Calculated properties

Calculations on pyrochlore Hf2Y2O7 (+1% axial strain along [110] at fixed cross-section) with DFT-PBE (remark: doubtful: the differences between the cells may be largely numerical noise or rounding) yield an average electron effective mass of 0.63 m₀. With WC, we obtain for wurtzite CdS (space group P63mc) a V/N of 24.7 Å3/atom. In the lab, it shows a volume of 25.12 Å³/atom (diffraction). With vdW-DF-cx, we obtain for barium lanthanum ruthenium oxide (Ba2LaRuO6) (space group R-3) a largest local spin magnetic moment μ_spin of 1.883 μB and an energy per atom referenced to the P-1 structure of 0.04 meV atom⁻¹. When Ba2LaRuO6 (P-1) is measured, the ordered moment is 1.96 μB (powder, for Ru, neutron diffraction). Calculations on tantalum oxide (Ta2O5) (space group Cmmm) with DFT-PBEsol yield a static dielectric constant κ of 123.6. In the lab, Ta2O5 (amorphous) shows a static permittivity of 23. With DFT-PBEsol, we obtain for rocksalt ZrN (under 7.5 GPa) a length of lattice vector a of 4.514 Å, a ρ_calc of 7.601 g/cm^3, an average nearest-neighbour interatomic distance of 2.257 Å, a minimum first-shell distance around Zr of 2.257 Å, a maximum first-shell bond length around zirconium of 2.257 Å and a volume change of -2.604 %. When ZrN (face-centred cubic, Fm-3m) at ambient pressure is measured, a = 4.57 Å (powder, X-ray diffraction). When ZrN (fcc, Fm-3m) at ambient pressure is measured, the density is 7.09 g/cm³. With LCBOP (force field), we obtain for a 2D sheet of C (-1.6% in-plane biaxial strain) a lowest optical-branch frequency at the BZ center (negative for an imaginary mode) of 805.3 1/cm. With DFT-PBE, we obtain for Cs6OI4 (space group R-3c) a lowest optical-branch frequency at the BZ center (negative for an imaginary mode) of 14.84 1/cm. With DFT-r2SCAN, we obtain for barium lanthanum vanadium oxide (Ba2La2V4O11) (space group Cmmm) a largest local spin magnetic moment μ_spin of 1.810 μB. Calculations on Ge2SnTiO6 (space group P4/mmm) with DFT-PBE yield an average electron effective mass of 0.29 m₀. Calculations on a 2D sheet of Sb2SeTe2 with DFT-PBEsol yield a hole effective mass (harmonic mean over directions) of 0.538 m₀. With DFT-PBE, we obtain for CuAu-ordered In0.5Ga0.5Sb a ρ_calc of 5.351 g/cm^3, an average nearest-neighbour interatomic distance of 2.754 Å, a length of lattice vector a of 4.540 Å, a lattice parameter c of 6.444 Å and a ⟨d⟩ from the Sb site to its 4 NNs of 2.785 Å. Calculations on a 2D sheet of cadmium chloride (CdCl2) with SCAN yield a lowest optical-branch frequency at the BZ center (negative for an imaginary mode) of 106.2 1/cm. Calculations on PtNi3CuAl3 intermetallic (space group P4mm) with DFT (LDA) yield a DOS within ~0.2 eV of EF of 0.425 states/eV per atom. Calculations on Co3Pt3PdZn intermetallic (space group P4mm) with DFT-PBE yield a DOS within ~0.2 eV of EF of 0.970 states/eV per atom, a spin polarization around the Fermi energy of -63.26 % and a largest local spin magnetic moment μ_spin of 1.932 μB. With MACE-MPA-0 (machine-learned potential), we obtain for indium sodium oxide (In3Na5O4) (space group I4/mmm) (remark: without LO-TO splitting) a highest optical phonon frequency at Γ of 411 1/cm. With LAK, we obtain for barium titanium tin oxide (Ba2TiSnO6) (space group P4/mmm) (remark: doubtful) a hole effective mass (harmonic mean over directions) of 1.173 m₀. Calculations on a 2D sheet of Sb2Te3 with r2SCAN+D4 yield a calculated minimum vertical band gap of 1.070 eV. With PBE0@PBE, we obtain for gallium aluminum nitride (Ga5AlN6) (space group P3m1) a calculated minimum vertical band gap of 4.143 eV. Calculations on Ga3P2As (space group P3m1) (+1.5% [11-20]/[0001] shear strain) with DFT-PBEsol yield a hole effective mass (harmonic mean over directions) of 0.164 m₀, a strain energy Es of 0.640 meV atom⁻¹ and a shear stress τ of 0.661 GPa. Calculations on cesium chromium niobium oxide (CsCrNb2O7) (space group Pmc21) with DFT-r2SCAN yield a net magnetization of 0.27 μB/atom. With DFT-PBEsol, we obtain for Cu5NiSn2 (space group Pm) a formation enthalpy of -0.06 eV per atom. Calculations on ordered InSb0.25As0.75 (space group P-43m) with BLYP yield a V/N of 33.4 Å3/atom. Calculations on ordered Ga0.75Al0.25P0.5As0.5 (space group Amm2) (+2.4% axial strain along [010] at fixed cross-section) with DFT-r2SCAN yield a calculated band gap of 1.27 eV. With DFT-PBE, we obtain for TaNbO4 (space group P-421m) (+2.25% shear strain between [001] and [100]) an average nearest-neighbour interatomic distance of 2.027 Å, a minimum first-shell distance around Ta of 2.025 Å and a maximum first-shell bond length around tantalum of 2.076 Å.